Simulation summary

Sr2InF7 [P2_1/c, no. 14]
functional: r2SCAN meta-GGA
computed E_gap: 6.0 eV

rocksalt-derived Mg2NbN3 [C2/m, no. 12]
functional: HSE06 hybrid DFT
computed E_gap: 1.8 eV

CsAg2F5 [C2/c]
functional: HSE06 hybrid DFT
computed E_gap: 2.4 eV

Si2O3NH [I-42d, no. 122]
functional: r2SCAN+rVV10
computed E_gap: 5.0 eV

ScZn2Ge2 [P6_3/mmc, no. 194], no spin
functional: r2SCAN meta-GGA
computed E_gap: 0.0 eV

wurtzite manganese(II) selenide
functional: HSE06 hybrid DFT
computed E_gap: 3.3 eV
experiment: MnSe (P63mc): band gap 3.5 eV (nanostructure, optical gap)

TiGaSn [Cmmm, no. 65], no spin
functional: r2SCAN meta-GGA
computed E_gap: 0.0 eV

Rb2K3Ag4TbCu4F32 [P4]
functional: HSE06 hybrid DFT
remark: 4f levels left out
computed E_gap: 3.7 eV

Zn3ZrO5 [Pc]
functional: r2SCAN meta-GGA
computed E_gap: 1.5 eV

ZnNiZrO5 [Pbam]
functional: r2SCAN+U
computed E_gap: 1.1 eV

Co3NiCu6 [R-3m, no. 166]
functional: r2SCAN meta-GGA
computed E_gap: 0.0 eV

BeInAl2SiN5 [Cc]
functional: HSE06 hybrid DFT
computed E_gap: 4.5 eV

ordered Mg0.25Zn0.75S [R-3m, no. 166]
functional: HSE06 hybrid DFT
computed E_gap: 1.4 eV
experiment: Mg0.25Zn0.75S (alloy, P63mc): band gap 3.95 eV (film, 300 K, optical transmission)

Na4CuO3 [Immm, no. 71]
functional: HSE06 hybrid DFT
computed E_gap: 1.7 eV

Fe3O4 (ferrosoferric oxide) [Cc, no. 9]
functional: r2SCAN+U
computed E_gap: 1.0 eV

LaTe2 (lanthanum ditelluride) [P4/nmm, no. 129], no spin
functional: r2SCAN+rVV10
computed E_gap: 0.0 eV